DFT results

Q: What does LDA give for intermetallic CaAg2In (Fm-3m, #225)?
A: The density of states within about 0.2 eV of the Fermi energy is 0.423 states/eV per atom and the ⟨v_F⟩ is 8.096 10⁵ m/s.

Task: estimate the r2SCAN+rVV10 result for ScGeSbTe4 (R3m, #160).
Answer: density of states within about 0.2 eV of the Fermi energy 0.096 states/eV per atom

Q: What does HSE06 give for intermetallic Ti3Ni (Pm-3n, #223)?
A: The density of states within about 0.2 eV of the Fermi energy is 0.839 states/eV per atom.

Q: What does LDA give for Pt2TaS3Se3 (P3m1, #156) (-0.8% [1-100] uniaxial strain)?
A: The density of states within about 0.2 eV of the Fermi energy is 0.258 states/eV per atom.

Q: What does r2SCAN-L give for Cu2NiPt (P4/mmm) (on the lattice of Cu2NiCo) (remark: doubtful: the average over energy may be far from the value at the Fermi level itself, and can even change the other way)?
A: The density of states within about 0.2 eV of the Fermi energy is 0.967 states/eV per atom.

Task: estimate the r2SCAN+D3(BJ) result for intermetallic KSrMg4 (F-43m, #216) (remark: doubtful).
Answer: density of states within about 0.2 eV of the Fermi energy 0.717 states/eV per atom

Q: What does HSE12 give for intermetallic LaAu4 (I4/mmm, #139)?
A: The density of states within about 0.2 eV of the Fermi energy is 0.292 states/eV per atom.

Task: estimate the HSE03 result for Hf2AlSi2 (Immm) (+0.8% biaxial strain in the (010) plane).
Answer: density of states within about 0.2 eV of the Fermi energy 0.358 states/eV per atom, E(ε) − E(0) 1.822 meV atom⁻¹ and half-trace of the in-plane stress tensor (compression negative) 2.138 GPa

Q: What does LDA give for hexagonal iron monogermanide (P6/mmm, #191)?
A: The density of states within about 0.2 eV of the Fermi energy is 0.900 states/eV per atom, the spin polarization near the Fermi level is -21.72 % and the maximum local spin moment is 1.673 μB.
As measured, FeGe (P6/mmm) has an ordered moment of 1.6 μB (single crystal, for Fe, 4.2 K, single-crystal neutron diffraction).

Q: What does PBEsol give for barium nickel arsenide (BaNi2As2) (C2/m, #12)?
A: The density of states within about 0.2 eV of the Fermi energy is 0.643 states/eV per atom, the direction-averaged Drude plasma frequency is 4.036 eV and the direction-averaged resistivity scaling figure of merit (ρ_0λ) is 13.57 10⁻¹⁶ Ω m².
In experiments on BaNi2As2 (I4/mmm), the plasma energy is 4.33 eV (roughly, in the basal plane, from the sum rule up to 7,500 cm⁻¹, at 300 K, by optical reflectance, on a single crystal).

Task: estimate the optB88-vdW result for intermetallic Cr2Ir (Cmcm, #63) (applied [100]–[010] shear of +3.38%).
Answer: density of states within about 0.2 eV of the Fermi energy 1.246 states/eV per atom, E(ε) − E(0) 5.917 meV atom⁻¹ and τ 4.328 GPa

Task: estimate the r2SCAN result for intermetallic Ti2W3 (R-3m, #166) (+3% biaxial strain parallel to (0001), zero out-of-plane strain).
Answer: density of states within about 0.2 eV of the Fermi energy 1.158 states/eV per atom, E(ε) − E(0) 41.78 meV atom⁻¹ and half-trace of the in-plane stress tensor (compression negative) 12.89 GPa

Task: estimate the rev-vdW-DF2 result for magnesium cobalt germanide (MgCoGe) (P4/nmm, #129) (+1.5% biaxial strain parallel to (001), zero out-of-plane strain).
Answer: density of states within about 0.2 eV of the Fermi energy 0.713 states/eV per atom, E(ε) − E(0) 4.758 meV atom⁻¹ and half-trace of the in-plane stress tensor (compression negative) 3.040 GPa

Q: What does HSE06+D3(BJ) give for V2PtS4Se2 (C2/m, #12) (at the lattice parameters of PtNb2S4Se2)?
A: The density of states within about 0.2 eV of the Fermi energy is 0.139 states/eV per atom.

Task: estimate the HSEsol result for intermetallic La4RuAu (Cmmm, #65).
Answer: density of states within about 0.2 eV of the Fermi energy 0.979 states/eV per atom

Q: What does vdW-DF-cx give for intermetallic SrZn3Ag2 (P6/mmm, #191)?
A: The density of states within about 0.2 eV of the Fermi energy is 0.472 states/eV per atom.

Task: estimate the r2SCAN result for lanthanum copper oxide (LaCuO3) (R-3c, #167) (+2.4% strain along the [0001] axis, no transverse cell relaxation).
Answer: density of states within about 0.2 eV of the Fermi energy 0.265 states/eV per atom, E(ε) − E(0) 5.872 meV atom⁻¹ and σ_uniaxial (tensile > 0) 6.619 GPa

Q: What does PBEsol give for intermetallic LaScPt2Zn (I-4m2, #119) (at the lattice parameters of SrScPt2Zn)?
A: The density of states within about 0.2 eV of the Fermi energy is 0.741 states/eV per atom, the direction-averaged Drude plasma frequency is 3.816 eV, the intraband plasma energy for polarisation parallel to the basal plane is 3.960 eV, the c-axis unscreened plasma energy is 3.511 eV, the direction-averaged resistivity scaling figure of merit (ρ_0λ) is 13.36 10⁻¹⁶ Ω m² and the ab-plane ρ × λ is 12.12 10⁻¹⁶ Ω m².

Q: What does r2SCAN+rVV10 give for copper mercury lead sulfide (Cu2HgPbS4) (I-42m, #121) (-1% (001) biaxial strain)?
A: The density of states within about 0.2 eV of the Fermi energy is 0.235 states/eV per atom, the E(ε) − E(0) is 0.777 meV atom⁻¹ and the half-trace of the in-plane stress tensor (compression negative) is -0.580 GPa.

Q: What does r2SCAN+SOC give for tantalum diarsenide (P4/nmm, #129)?
A: The density of states within about 0.2 eV of the Fermi energy is 0.358 states/eV per atom.

Q: What does MS2 give for SnGe4C (I-4m2, #119) (+1.5% biaxial strain parallel to (001), zero out-of-plane strain) (remark: doubtful: the average over energy may be far from the value at the Fermi level itself, and can even change the other way)?
A: The density of states within about 0.2 eV of the Fermi energy is 0.182 states/eV per atom.

Q: What does MGGAC give for intermetallic Nb4Co3Ir (I4/mmm, #139) (-4.5% strain along the [110] axis, no transverse cell relaxation)?
A: The density of states within about 0.2 eV of the Fermi energy is 0.895 states/eV per atom.

Task: estimate the optB88-vdW result for ZnGe (Cmc21) (remark: doubtful).
Answer: density of states within about 0.2 eV of the Fermi energy 0.335 states/eV per atom

Q: What does BEEF-vdW give for tungsten tantalum niobium carbide (W2TaNbC4) (Pmmm, #47)?
A: The density of states within about 0.2 eV of the Fermi energy is 0.426 states/eV per atom.